Calculated properties

Experiment gives WMoS2Se2 (alloy, P63/mmc) an optical gap of 1.74 eV (nanostructure, UV-Vis absorbance). WMoS2Se2 (#8) was studied in PBE0@PBE, where its computed band gap equals 1.90 eV.
Within DFT-PBEsol, Sn2SSe2Te (#164) is found to have a computed band gap of 0.00 eV.